{"formula": "triclinic ordered HgSi0.5Ge0.5P0.5As1.5", "sg": "P1, triclinic", "xc": "PBE0", "calculated E_gap [eV]": 0.95}
{"formula": "orthorhombic In3SbTe2 (IST)", "sg": "Immm, orthorhombic", "case": "at 2 GPa", "xc": "DFT-r2SCAN", "DOS near EF (about ±0.2 eV) [states/eV per atom]": 0.266}
{"formula": "rhombohedral SnVHfS6", "sg": "R3, rhombohedral", "xc": "r2SCAN+D3(BJ)", "lowest zone-center optical phonon frequency (negative if imaginary) [cm^-1]": 59.05}
{"formula": "rhombohedral TiScP2", "sg": "R-3m, rhombohedral", "case": "at 15 GPa", "xc": "DFT-r2SCAN", "lowest zone-center optical phonon frequency (negative if imaginary) [cm^-1]": 242.6}
{"formula": "hexagonal Li2Ti", "sg": "P6/mmm, hexagonal", "case": "on the lattice of TiAg2", "xc": "DFT-HSE06", "DOS near EF (about ±0.2 eV) [states/eV per atom]": 0.512, "average Fermi velocity [10⁵ m/s]": 3.626}
{"formula": "L10 PtV", "case": "+3% biaxial strain in the (100) plane", "xc": "MEAM (force field)", "remark": "without LO-TO splitting", "highest phonon wavenumber at q = 0 (without LO–TO splitting) [cm^-1]": 419}
{"formula": "orthorhombic PtRhRuNb", "sg": "Pmmm, orthorhombic", "case": "on the lattice of MoRuRhPt", "xc": "r2SCAN+SOC", "DOS near EF (about ±0.2 eV) [states/eV per atom]": 0.462, "average Fermi velocity [10⁵ m/s]": 5.647}
{"formula": "tetragonal SnCu2LaGe", "sg": "I4mm, tetragonal", "xc": "r2SCAN+SOC", "formation energy from the elements [eV per atom]": -0.53}
{"formula": "triclinic Te2O3F2", "sg": "P-1, triclinic", "case": "-1% biaxial strain in the (001) plane", "xc": "HSE06+D3(BJ)", "calculated E_gap [eV]": 4.76}
{"formula": "tetragonal Ga2ZnMgSr", "sg": "I-4m2, tetragonal", "case": "at 3 GPa", "xc": "vdW-DF3-opt1", "calculated E_gap [eV]": 0.00}
{"formula": "hexagonal InNi2Ag", "sg": "P63/mmc, hexagonal", "xc": "DFT-HSE06", "remark": "doubtful: it includes the strain energy of another functional's geometry", "formation energy from the elements [eV per atom]": 0.09}
{"formula": "Zn6S2Te3Se", "sg": "Cm", "xc": "DFT-PBEsol", "CBM effective mass [m_e]": 0.11}
{"formula": "CuAl2-type NiTa2", "sg": "I4/mcm, tetragonal", "xc": "PET-MAD-S 1.6 (machine-learned potential)", "average volume per atom [Å3/atom]": 15.3, "experiment": "volume = 15.55 Å³/atom (diffraction)"}
{"formula": "tetragonal SnCdK2S4", "sg": "I-4, tetragonal", "case": "at 0.5 GPa", "xc": "DFT-r2SCAN", "ΔV/V [%]": -2.224}
{"formula": "monoclinic Sn3In7", "sg": "C2/m, monoclinic", "xc": "DFT-PBEsol", "DOS near EF (about ±0.2 eV) [states/eV per atom]": 0.488}
{"formula": "trigonal ZnCoSr2O2Se2", "sg": "P3m1, trigonal", "xc": "DFT-HSE06", "remark": "not the ground state; without LO-TO splitting", "highest phonon wavenumber at q = 0 (without LO–TO splitting) [cm^-1]": 629}
{"formula": "orthorhombic ordered Ge0.5Sn0.5S0.75Te0.25", "sg": "Amm2, orthorhombic", "xc": "r2SCAN+rVV10", "calculated minimum direct band gap [eV]": 0.781}
{"formula": "orthorhombic Ga2BiLaO6", "sg": "Imm2, orthorhombic", "case": "on the lattice of LaBiAl2O6", "xc": "DFT-PBEsol", "lowest zone-center optical phonon frequency (negative if imaginary) [cm^-1]": 40.88, "direction-averaged optical dielectric constant": 5.935, "mean long-wavelength refractive index": 2.436}
{"formula": "cubic SnCa6O8", "sg": "Fm-3m, cubic", "xc": "PET-OMat-S+D3(BJ) (machine-learned potential)", "bulk elastic modulus [GPa]": 106}
{"formula": "AgCu2AsS4", "sg": "I-42m", "xc": "PET-OMAD-S (machine-learned potential)", "bulk elastic modulus [GPa]": 76}
{"formula": "cubic ZrCa6Se8", "sg": "Fm-3m, cubic", "case": "+2.4% biaxial strain in the (111) plane, other dimensions held", "xc": "DFT-PBEsol", "static relative permittivity": 14.9}
{"formula": "tetragonal ScZn2LiO4", "sg": "I-42m, tetragonal", "xc": "DFT-PBEsol", "CBM effective mass [m_e]": 0.40}
{"formula": "tetragonal HgNaPS4", "sg": "I-4, tetragonal", "xc": "r2SCAN+SOC", "direction-averaged hole mass mh (harmonic mean) [m_e]": 1.565}
{"formula": "Sr2LaNbO6", "sg": "I4/m", "xc": "DFT-HSE06", "calculated minimum direct band gap [eV]": 4.883, "ΔE relative to R-3 [meV atom⁻¹]": 25.71}